Simulation summary

Calculations on PbNiBiF (P4/nmm) (+0.75% uniaxial strain along [001]) with DFT-PBEsol yield a mean transverse strain ε_trans of -0.351 %. With DFT-r2SCAN, we obtain for Ta3Ti2W3 (Immm) (-1.6% uniaxial strain along [001]) a maximum first-shell W–neighbour separation r_max of 2.801 Å and a mean transverse strain ε_trans of 0.558 %. With DFT (LDA), we obtain for MgMoN2 (P63/mmc) (-0.5% uniaxial strain along [11-20]) a CBM effective mass of 0.59 m0. Calculations on Au2CdGeS4 (Amm2) with MACE-MPA-0 (machine-learned potential) (remark: doubtful: it relaxed to a cell whose proportions differ from the given one's by over 8%) yield a lowest zone-center optical phonon frequency (negative if imaginary) of -38.28 1/cm. With DFT-r2SCAN, we obtain for Hf3Pt2NiAl3 (P-62m) a volume of 17 A^3/atom. With DFT-PBEsol, we obtain for Co2Al2Cu (R3m) a volume of 12 A^3/atom. With DFT-HSE06, we obtain for Pt6Ag2Zn (Fmmm) (+3.6% biaxial strain in the (001) plane, other dimensions held) a computed Eg of 0.0 eV. Calculations on MnAl2SnO6 (R3) with rigid-ion Morse (force field) yield a K0 of 180 GPa. With DFT-PBEsol, we obtain for TaNb5C6 (Amm2) an enthalpy of formation of -0.2 eV per atom. Calculations on TaMo6 (I4/mmm) with EAM (force field) yield an elastic stiffness coefficient c44 of 109.4 GPa, a ν_VRH of 0.304, a longitudinal acoustic velocity (polycrystalline average) of 5.976 km s⁻¹, an aggregate shear-wave velocity VS of 3.171 km s⁻¹ and a θD from the mean sound velocity of 419.5 K. With DFT (LDA), we obtain for Ti5Pt (Cmmm) a density of states N(E) averaged over approximately EF ± 0.2 eV of 1.311 states/eV per atom. With PET-OMat-S (machine-learned potential), we obtain for Ta2CoAl4 (Cm) (remark: without LO-TO splitting) a highest Γ-point phonon frequency of 355 1/cm. With DFT-PBEsol, we obtain for Ni4Rh5Cu (P4/mmm) (remark: without LO-TO splitting) a highest Γ-point phonon frequency of 273 1/cm. With DFT-r2SCAN, we obtain for Sc5Sn4 (C2/m) a density of states N(E) averaged over approximately EF ± 0.2 eV of 0.647 states/eV per atom, a Voigt–Reuss–Hill shear modulus of 40.87 GPa, a Young's modulus (Voigt–Reuss–Hill average) of 103.1 GPa, a ν_VRH of 0.262, a longitudinal acoustic velocity (polycrystalline average) of 4.746 km s⁻¹ and an aggregate shear-wave velocity VS of 2.697 km s⁻¹. With HLE17, we obtain for Cu2GeS3 (Imm2) a computed minimum vertical band gap of 0.193 eV. In the lab, Cu2GeS3 (Cc) shows a band gap of 1.65 eV (powder, 295 K, quantum-efficiency edge). With PBEsol0, we obtain for NaIn4I5 (R-3m) a lowest zone-center optical phonon frequency (negative if imaginary) of 24.88 1/cm.